Simulation summary

rhombohedral FrKI2 (space group R-3m, rhombohedral), biaxial ε∥ = -1.5%, (0001) plane by r²SCAN -> volume 52 A^3/atom
trigonal SrLaAg2Ga2 (space group P-3m1, trigonal) by HSE12 (remark: doubtful: it relaxed to a cell whose proportions differ from the given one's by over 8%; without LO-TO splitting) -> highest optical phonon frequency at Γ 155 cm-1
tetragonal Y3Fe2In (space group P4/mmm, tetragonal) by GGA-PBEsol -> DOS within ~0.2 eV of EF 1.349 states/eV per atom, near-EF spin polarization -60.32 %, highest spin magnetic moment among all atomic sites 1.934 μB
Li5Pt (space group P4/mmm) by WC -> C33 25.91 GPa, C44 20.02 GPa, Poisson's ratio (Hill) 0.276
orthorhombic InHBr (space group Immm, orthorhombic) by AFQMC -> atomisation energy per atom 2.625 eV atom⁻¹
infinite-layer CaCuO2, uniaxially strained by -1% along [100] by GGA-PBEsol -> lowest optical-branch frequency at the BZ center (negative for an imaginary mode) 108.3 cm-1
Fr2KBiH2F4 (space group I4/mmm) by DD-r2SCANH+SOC -> computed direct gap Eg,dir 4.351 eV
hexagonal RbScO2 (space group P63/mmc, hexagonal) by SCAN -> volume 15 A^3/atom; vs lab value: volume 14.63 Å³/atom (diffraction)
monoclinic GaAl5P5As (space group Cm, monoclinic) by r²SCAN -> volume 21 A^3/atom
orthorhombic PtCo2 (space group Cmcm, orthorhombic) by HSE03 -> volume 13 A^3/atom
trigonal LaYZn2In2 (space group P-3m1, trigonal) by GGA-PBEsol -> lowest optical-branch frequency at the BZ center (negative for an imaginary mode) -66.43 cm-1
alpha-AgGaO2 (space group R-3m, rhombohedral), [11-20], [0001] shear strain component = +1.5% by HSE (remark: without LO-TO splitting) -> highest optical phonon frequency at Γ 675 cm-1; vs lab value: unstrained AgGaO2 (3-layer polytype, R-3m): highest zone-centre phonon 674 cm⁻¹ (powder, Raman)